Simulation summary

Task: estimate the DFT-r2SCAN result for Al1 N1 O4 in F-43m.
Answer: modulus of rigidity (G) 17 GPa and Young's modulus (Y) 46 GPa

Q: What does DFT-r2SCAN give for C2 Fe4 Ge1 Lu2 Si1 in Pmma?
A: The density is 8.70 g/cc, the ΔE vs. competing phases is 12 meV/atom, the cohesive energy Ec is 5.51 eV/atom and the DOS at the Fermi level is 0.29 per eV per atom.

Q: What does DFT-r2SCAN give for FeNiIr2 intermetallic in I-4m2?
A: The modulus of rigidity (G) is 121 GPa and the Young's modulus (Y) is 317 GPa.

Task: estimate the DFT-HSE06 result for scheelite-type CaMoO4.
Answer: calculated minimum vertical gap between the valence and conduction bands 4.88 eV
In experiments on it, the band gap is 4.76 eV (single crystal, optical absorption edge).

Task: estimate the r²SCAN+rVV10 result for MoSbS4 in P-1.
Answer: density 4.46 g/cc, ΔE vs. competing phases 145 meV/atom and cohesive energy Ec 4.00 eV/atom

Q: What does DFT-r2SCAN give for VMo2Cr intermetallic in Pmna?
A: The formation energy per atom is 0.23 eV/atom.

Q: What does r²SCAN+rVV10 give for aluminum tungsten telluride (Al2WTe4) in P21/m (no spin)?
A: The volume is 32.9 A^3/atom.

Q: What does DFT-r2SCAN give for manganese rhodium oxide (Mn2RhO6) in P42/mnm?
A: The largest local moment is 2.38 μ_B, the saturation magnetisation μ_0M_s is 0.00 T and the min(E_non-FM) − EFM is -39 meV per magnetic atom.

Task: estimate the r²SCAN+U+rVV10 result for C2 Cr1 Mg1 O6 in C2.
Answer: density 3.38 g/cc and ΔE vs. competing phases 76 meV/atom

Q: What does r²SCAN+rVV10 give for Al1 F1 N2 O6 in Fdd2?
A: The volume is 11.5 A^3/atom.

Q: What does DFT-r2SCAN give for Pt9Si in Cmcm (remark: the magnetic order is undecided)?
A: The magnetic moment is 0.11 μ_B/atom.

Q: What does r²SCAN+rVV10 give for iridium oxide (Ir3O7) in C2/c?
A: The largest local moment is 0.25 μ_B, the saturation magnetisation μ_0M_s is 0.00 T, the spin polarization ratio at the Fermi energy (absolute value) is 0.00 % and the min(E_non-FM) − EFM is -6 meV per magnetic atom.

Task: estimate the r²SCAN+U result for Li2CoO3 in Fddd.
Answer: calculated band gap 1.60 eV

Task: estimate the r²SCAN+rVV10 result for Ge2 Te1 in Cmcm.
Answer: formation energy per atom 0.01 eV/atom

Q: What does DFT-r2SCAN give for VAu in P4/nmm?
A: The largest local moment is 1.73 μ_B, the saturation magnetisation μ_0M_s is 0.00 T and the spin polarization ratio at the Fermi energy (absolute value) is 0.00 %.

Task: estimate the DFT-PBEsol result for ScAuSn4 intermetallic in R3m.
Answer: magnetic moment 0.00 μ_B/atom

Q: What does r²SCAN+U give for Li2V2P6O18·14H2O in P1?
A: The bulk elastic modulus is 30 GPa.

Task: estimate the r²SCAN+rVV10 result for titanium iridium oxide (TiIr2O7) in P21/c.
Answer: formation energy per atom -1.54 eV/atom

Q: What does RPBE against the same mixture relaxed again give for niobium cobalt boride (NbCoB) in P-62m (compare: mixture)?
A: The RPBE energy relative to the mixture of competing phases is -18 meV/atom.

Task: estimate the DFT-r2SCAN result for Ir1 Mn1 Ni1 Sn1 V4 in Pmm2.
Answer: magnetic moment 0.00 μ_B/atom

Q: What does r²SCAN+U give for Mn2GeO4 in I-4?
A: The formation energy per atom is -1.93 eV/atom.

Task: estimate the r²SCAN+rVV10 result for Ge1 O5 W1 in P4/n.
Answer: magnetic moment 0.00 μ_B/atom

Q: What does DFT-HSE06 give for BaSrAlRuO6 in F-43m?
A: The calculated band gap is 1.95 eV.

Task: estimate the r²SCAN+rVV10 result for Sn2SbO6 in P-1.
Answer: calculated minimum vertical gap between the valence and conduction bands 1.17 eV